DFT results

Within DFT (r2SCAN), tetragonal Co1 Ni1 Zr4 (I422) is found to have a density of 7.33 g/cc, a decomposition energy (negative if stable) of 32 meV/atom, a crystal binding energy relative to isolated atoms of 5.58 eV atom⁻¹ and a total DOS at the Fermi energy of 1.02 per eV per atom.

hexagonal Hg4 Na1 Pd3 Tl1 (P6/mmm) was studied in DFT (r2SCAN), where its modulus of elasticity in shear equals 19 GPa and its Young's modulus E equals 51 GPa.

Within r2SCANh, tetragonal Ca3 Mg1 S4 (P4/mmm) is found to have a volume of 21.9 Å3/atom.

Al4Si3O12 (Pnma) was studied in DFT (r2SCAN), where its calculated energy gap equals 5.13 eV.

Within r2SCAN+rVV10, CoNiBe2 (Fm-3m) is found to have a B0 of 213 GPa.

Within r2SCAN+D4, the trigonal C2 Y3(0001) surface (P3̄m1) is found to have a surface energy γ of 0.63 J/m².

Within r2SCAN+rVV10, monoclinic N2 O7 Ti1 (P2₁/m) is found to have a density of 2.60 g/cc, a decomposition energy (negative if stable) of 20 meV/atom and a crystal binding energy relative to isolated atoms of 4.62 eV atom⁻¹.

cubic K8 Sb4 Sn1 (Fd3̄m) was studied in DFT (r2SCAN), where its net spin moment equals 0.00 Bohr magnetons per atom.

rhombohedral Al1 Cd1 Sb1 Se1 (R3m) (temperature: 600, bands: hse06, carriers: holes, doping: 19) was studied in phonons at Γ and the response to a field (r2SCAN+rVV10), where its zero-frequency dielectric constant ε(0) given to AMSET equals 10.8 and its effective polar optical phonon energy equals 25 meV.

orthorhombic Al1 Ca3 Sb3 (Pnma) was studied in r2SCAN+rVV10, where its r2SCAN-BTE κl ∥ a at 300 K equals 1.76 W/m·K, its phonon thermal conductivity along b at 300 K from r²SCAN Boltzmann transport calculations equals 2.79 W/m·K, its lattice contribution to the c-axis thermal conductivity at 300 K from Boltzmann transport theory at the r2SCAN level equals 1.17 W/m·K, its thermal-conductivity-weighted median phonon mean free path at 300 K from r2SCAN BTE calculations equals 28.9 nm, its Tr(κL)/3 of the isotopically pure material at 300 K (BTE, r2SCAN functional) equals 1.92 W/m·K and its four-phonon scattering fraction for heat-carrying modes at 300 K from the Boltzmann transport equation with r2SCAN equals 5.2 %.

hexagonal Mg3 S4 V1 (P6₃/mmc) was studied in Boltzmann equation in r2SCAN+rVV10 (remark: without scattering by spins), where its highest-to-lowest directional ratio of lattice thermal conductivity κl at 300 K obtained by solving the BTE with r2SCAN force constants equals 1.46, its κ_lat along the lowest-conductivity axis (T = 300 K, BTE, r²SCAN) equals 6.82 W/m·K and its direction-averaged lattice thermal conductivity κL at 300 K from dispersion-corrected r2SCAN equals 7.9 W/m·K.

monoclinic B10 Be2 Sc1 Zr5 (P2/m) was studied in DFT (r2SCAN), where its density equals 5.41 g/cc, its decomposition energy (negative if stable) equals 22 meV/atom, its crystal binding energy relative to isolated atoms equals 6.56 eV atom⁻¹ and its total DOS at the Fermi energy equals 0.22 per eV per atom.

Within DFT (r2SCAN), the (010) surface of Rb3ReO5 (P212121) is found to have an IP of 4.30 eV.

Zr6NbN8 (P63/mmc) was studied in DFT (r2SCAN), where its volume equals 12.4 Å3/atom.

hexagonal B1 Be1 Sc1 (P6₃/mmc) was studied in DFT-PBEsol, where its volume equals 11.3 Å3/atom.

Within r2SCAN+rVV10, orthorhombic As4 Ga1 Li1 (F222) is found to have a B0 of 37 GPa.

Within r2SCAN+rVV10, trigonal In3 Na1 Rb2 Te6 (P3̄m1) is found to have a B0 of 33 GPa.

Within DFT-PBEsol, hexagonal Sc1 Se1 (P6₃/mmc) is found to have an E_f of -1.69 eV atom⁻¹.

Within DFT (r2SCAN), cubic Po1 Sn1 (P2₁3) is found to have a density of 7.48 g/cc, a decomposition energy (negative if stable) of 43 meV/atom and a crystal binding energy relative to isolated atoms of 2.81 eV atom⁻¹.

rhombohedral Bi1 Cl1 O1 (R3̄m) was studied in r2SCAN+rVV10, where its B0 equals 35 GPa. As measured, Bi1 Cl1 O1 (P4/nmm) has a bulk modulus of 54 GPa (nanostructure, high-pressure X-ray diffraction).

RbTi4Ge4Te4 (Cmmm) was studied in DFT (r2SCAN), where its modulus of elasticity in shear equals 26 GPa and its Young's modulus E equals 64 GPa.

the trigonal C1 N3 Zr4(011̄3) surface (P3m1) was studied in DFT (r2SCAN), where its surface energy γ equals 2.12 J/m².

Within r2SCAN+rVV10, tetragonal Ba1 Cu1 F1 Te1 (P4/nmm) is found to have a calculated energy gap of 1.17 eV. Experimentally, it has a band gap of 2.3 eV (P4/nmm, 298 K, bulk).

tetragonal As1 I1 Zn2 (I4̄2d) was studied in HSE06+D3, where its volume equals 26.3 Å3/atom.

tetragonal Ba1 Cd1 Ga1 Na1 S4 (I4̄) was studied in DFT (r2SCAN), where its hydrostatic piezoelectric charge coefficient equals 0.0 pC/N, its maximum shear piezoelectric coefficient equals 46.3 pC/N and its maximum thickness-shear electromechanical coupling coefficient k² equals 10.0 %.

monoclinic Cu1 In1 S4 Sn2 (P2₁) was studied in a switching path (energies and Berry phases in r2SCAN+rVV10), where its intrinsic coercive field equals 12.9 MV/cm.

Within DFT (r2SCAN), rhombohedral Ca2 Cu3 Li2 Zn12 (R3̄m) is found to have a net spin moment of 0.00 Bohr magnetons per atom.

hexagonal ordered Ga₀.₅Al₀.₅Te (P6₃mc) was studied in hybrid DFT (HSE06), where its calculated energy gap equals 1.33 eV.

La3BiThSbHO3 (Pmm2) was studied in DFT (r2SCAN), where its density equals 7.88 g/cc, its decomposition energy (negative if stable) equals 31 meV/atom and its crystal binding energy relative to isolated atoms equals 5.86 eV atom⁻¹.

Within DFT (r2SCAN), monoclinic N5 Nb1 Ti4 (C2/m) is found to have a volume of 9.7 Å3/atom.

monoclinic O2 W1 (P2₁/c) was studied in r2SCAN+U, where its E_f equals -1.84 eV atom⁻¹. In the lab, O2 W1 (P21/c) shows a formation enthalpy of -589.5 kJ/mol (298.15 K).

Within Boltzmann equation in r2SCAN+rVV10, MgZnS2 (P-4m2) (temperature: 300, grain: 20) is found to have a κl,avg (300 K, phonon BTE, r2SCAN) of 17.96 W/m·K, a κ_lat along the lowest-conductivity axis (T = 300 K, BTE, r²SCAN) of 15.44 W/m·K, a highest-to-lowest directional ratio of lattice thermal conductivity κl at 300 K obtained by solving the BTE with r2SCAN force constants of 1.24, a mean relative spectral width of the phonon modes at 300 K from Boltzmann transport theory at the r²SCAN level of 1.01 %, an off-diagonal share of the lattice thermal conductivity at 300 K from r2SCAN Boltzmann transport of 0.54 % and a mean phonon thermal conductivity κph at 300 K and 20 nm grain size calculated using r2SCAN with van der Waals corrections of 4.6 W/m·K.